rubidium niobium molybdenum oxide (RbNbMoO6) (space group P2, no. 3) by DFT (r2SCAN) → ΔH_f -2.47 eV atom⁻¹
ScRh2Pb (space group I4/mmm) by DFT (r2SCAN) → magnetic moment per atom 0.00 μB/atom
B2 RhSi, wavelength: 633, thickness: 10 by PBEsol, from the optical spectrum → plasma frequency ω_p of the free electrons 6.90 eV [experiment: RhSi (P213): plasma energy 1.39 eV (Drude fit to the optical conductivity from reflectivity)]
tin sulfide (SnS2) (space group R-3m, no. 166) by derived from perturbation theory for the dielectric response (r2SCAN) → maximum refractive index n over all polarization directions 2.73, average Born effective charge of Sn 3.85 e
LiPa7P4S12 (space group P1) by HSE06 with spin-orbit coupling → ΔE_g (smallest vertical gap minus band gap, HSE06 with SOC) 0.03 eV, HSE06 band gap reduction due to spin-orbit coupling 0.07 eV
cadmium thiogallate (CdGa2S4) by DFT (r2SCAN) → m*_DOS,e 0.24 mₑ, smallest principal value of the conduction-band effective mass tensor 0.23 mₑ, largest principal value of the conduction-band effective mass tensor 0.29 mₑ, CB to CB+1 separation ΔE at the CBM k-point 1.21 eV, hole DOS mass 4.99 mₑ, m_h* along the lightest direction 1.21 mₑ [experiment: electron mass 0.19 m_e (single crystal, in the basal plane, 10 K, analysis of measured exciton spectra), hole mass 0.59 m_e (single crystal, 10 K, analysis of measured exciton spectra)]
SrSO4 (space group P2_1/c, no. 14) by hybrid DFT (HSE06) → theoretical direct gap E_g^dir 8.13 eV
ZnBr2 (space group P3121), temperature: 300 by Boltzmann equation in PET-MAD, on a structure that the potential relaxed and DFT didn't → relative coherence contribution to the lattice thermal conductivity at room temperature (BTE, machine-learned potential) 38 %, τ_4ph⁻¹/τ_tot⁻¹ for heat-carrying phonons at room temperature (machine-learned potential, Boltzmann equation) 39 %, cutoff MFP giving half of the total lattice thermal conductivity at room temperature by the BTE with a machine-learned force field 2.3 nm
Pt-Cu-Be compound PtCu2Be3 (space group R-3m, no. 166) by DFT (r2SCAN) → volume per atom 10.8 A^3/atom
Na2Sm3Hg2Tl2 (space group I4/mmm) by PBEsol, quasi-harmonic to first order → mean linear thermal expansivity at room temperature calculated with the PBEsol functional 22.5 10⁻⁶/K, mode-averaged Grüneisen parameter at room temperature calculated with the PBEsol functional 0.95, thermal pressure coefficient αK_T at room temperature (PBEsol) 1.46 MPa/K
Li2YSbS4 (space group C2, no. 5) by hybrid DFT (HSE06) → magnetic moment per atom 0.00 μB/atom
lanthanum thorium beryllium silicide (LaThBeSi3) (space group Fmmm, no. 69) by r2SCAN+rVV10 → crystal density 6.41 g/cm^3, energy above the convex hull of competing phases 8 meV per atom, cohesive energy (E_coh) 5.52 eV atom⁻¹, Fermi-level density of states 0.50 per eV per atom